Computed values

## AlIn2P4Y (I4/mmm, no. 139)
RPA@r2SCAN results
formation energy per atom: -0.5 eV per atom

## Cd3SSe2 (P3m1, no. 156)
r²SCAN results
formation energy per atom: -0.8 eV per atom

## Co6Fe2NiSc3 (R-3m, no. 166)
PET-OMat-S (machine-learned potential) results
lowest zone-center optical phonon frequency (negative if imaginary): 97.20 cm-1

## Ba3Ag3AuIn2 (Cm), +1% biaxial strain in the (100) plane
MVS results
computed band gap: 0.0 eV

## Fr4AgBr3 (Cmmm)
r²SCAN results
average volume per atom: 53 Å³ per atom

## MnO2 (Pnnm, no. 58)
r²SCAN results
max. atomic spin moment ms: 2.707 μB
expt.: MnO2 (rutile, P42/mnm): ordered moment = 2.34 μB (for Mn, neutron scattering)

## GaBPAs (Pmm2)
PET-MAD-S 1.6 (machine-learned potential) results
lowest zone-center optical phonon frequency (negative if imaginary): 142.0 cm-1

## CdGa2N2O4Zn3 (P1, no. 1), -0.75% uniaxial deformation along [100]
PET-MAD-S 1.6 (machine-learned potential) results
strain energy: 0.436 meV per atom
σ (uniaxial, tension positive): -1.485 GPa